DFT results

W3MoO12 (space group I4mm), -2.4% uniaxial strain along [100]; GW (G₀W₀@r2SCAN); threshold energy for strong absorption (10 per micrometer): 2.442 eV; R(589 nm): 22.31 %; n(589 nm): 2.789; n(193 nm): 1.311; absorption index k at 193 nm: 1.430
cubic TaCu (space group No. 221); PBEsol; R(589 nm): 57.87 %; n(589 nm): 2.971; absorption index k at 589 nm: 3.526; n(193 nm): 1.605; absorption index k at 193 nm: 2.231
tetragonal CaLaFe4Ge4 (space group No. 123); HSEsol; near-Fermi-level density of states (DOS, window half-width ≈ 0.2 eV): 0.386 states/eV per atom; spin polarization ratio near the Fermi energy: -36.51 %; largest atomic spin magnetic moment: 3.090 μB
orthorhombic NbW3S4Se4 (space group No. 44); HSEsol; calculated band gap Eg: 0.0 eV
W3Pt (space group Pm-3n), on the lattice of Nb3Pt; r²SCAN; near-Fermi-level density of states (DOS, window half-width ≈ 0.2 eV): 0.985 states/eV per atom; polycrystalline shear modulus in the Voigt-Reuss-Hill approximation: 72.08 GPa; E_VRH: 193.7 GPa; elastic stiffness c11: 420.7 GPa; elastic stiffness c12: 98.68 GPa; elastic stiffness c44: 39.22 GPa
tetragonal EuLiTeF (space group No. 129); PBEsol; bulk modulus K: 44 GPa
orthorhombic FePdNi (space group No. 38); PBEsol+DMFT; maximum long-time d-shell magnetic moment in the paramagnetic phase: 2.661 μB; largest unscreened (instantaneous) d-shell local moment: 2.839 μB
BiS2 (space group C2/m); B3PW91; calculated direct band gap: 2.268 eV
Na2ZrTeO6 (space group R-3); HSEsol; calculated band gap Eg: 4.3 eV
trigonal Ta2Ni12Si7 (space group No. 147); MACE-MPA-0 (machine-learned potential); softest optical mode frequency at q = 0 (negative if unstable): -99.24 cm⁻¹
rhombohedral Hg4SnSe2Te3 (space group No. 160); rSCAN; calculated band gap Eg: 0.0 eV
SiSn (space group I-4); BEEF-vdW; directionally averaged hole effective mass (harmonic mean): 0.070 m₀
tetragonal SiTe2 (space group No. 140); MACE-MPA-0 (machine-learned potential); ΔEf: 0.3 eV per atom
trigonal Hg3Zn5S5Se3 (space group No. 156), +1% biaxial strain in the (0001) plane; HSE06; calculated direct band gap: 0.788 eV
rhombohedral Ru3PtAl4 (space group No. 166), +1.5% biaxial strain in the (0001) plane; MVS; calculated band gap Eg: 0.0 eV
CaLaIr4As4 (space group P4/mmm), +4.5% biaxial strain in the (001) plane; HSE06 (remark: doubtful); near-Fermi-level density of states (DOS, window half-width ≈ 0.2 eV): 0.431 states/eV per atom
orthorhombic Ga4AlAs2Sb3 (space group No. 44); HSE06; longest As–X distance (X = first-shell neighbor): 2.514 Å
orthorhombic Cd3Zn2Se4Te (space group No. 44); PBEsol; electron band mass: 0.06 m₀
monoclinic Ge2PbSe2Te2 (space group No. 12); LDA (remark: doubtful: it includes the strain energy of another functional's geometry); ΔEf: 0.0 eV per atom
trigonal GaAl2As3 (space group No. 156); BLYP; calculated band gap Eg: 1.1 eV
monoclinic Pd3Bi2Se2 (space group No. 12), +1.5% uniaxial strain along [001], other dimensions held; PET-MAD-S 1.6 (machine-learned potential); total energy per atom referenced to zero strain: 1.048 meV atom⁻¹; uniaxial stress (+ tensile, − compressive): 0.966 GPa
orthorhombic RuCu3Al8 (space group No. 21); MACE-MPA-0 (machine-learned potential); mean atomic volume: 15 Å³ per atom
rhombohedral Y5Ti3N8 (space group No. 166); PET-MAD-S 1.6 (machine-learned potential); polycrystalline shear modulus in the Voigt-Reuss-Hill approximation: 139.7 GPa; E_VRH: 334.7 GPa; elastic stiffness c11: 361.4 GPa; elastic stiffness c12: 94.08 GPa; elastic stiffness c13: 90.81 GPa; elastic stiffness c33: 386.7 GPa
monoclinic Ru2As3P (space group No. 6); r²SCAN; a: 5.358 Å; unit cell dimension b: 2.975 Å; cell length c: 6.131 Å; density ρ: 7.781 g/cc; nearest-neighbor distance averaged over all atoms: 2.395 Å; lattice parameter β (conventional cell): 90.85 degrees
Ba2YInAg2S2Se4 (space group C2/m), -0.75% uniaxial strain along [100]; r²SCAN; electron band mass: 0.25 m₀
tetragonal BaSr2Ca3 (space group No. 123), +2% biaxial strain in the (100) plane; PBEsol; near-Fermi-level density of states (DOS, window half-width ≈ 0.2 eV): 1.470 states/eV per atom; total energy per atom referenced to zero strain: 0.574 meV atom⁻¹; avg. in-plane stress (+ = tension): 0.133 GPa
Nb4Mn4Ni4Zn3Ga (space group P-43m); HSE06; ΔEf: 0.3 eV per atom
orthorhombic InSnBi (space group No. 62); AM05 (remark: doubtful: it includes the strain energy of another functional's geometry); ΔEf: 0.0 eV per atom
ZrPt6Ag (space group P4/mmm), -1.2% biaxial strain in the (001) plane; PET-OMat-S (machine-learned potential); mean atomic volume: 16 Å³ per atom
cubic MgIn5O8 (space group No. 216); N12; mean atomic volume: 13 Å³ per atom
rhombohedral H4MnAs3NS6 (space group No. 146); r2SCAN0; calculated band gap Eg: 3.9 eV; vs lab value: band gap = 2.08 eV (optical absorption edge)
monoclinic BaCaAl4O8 (space group No. 6), -0.75% biaxial strain in the (100) plane; r²SCAN; calculated direct band gap: 4.930 eV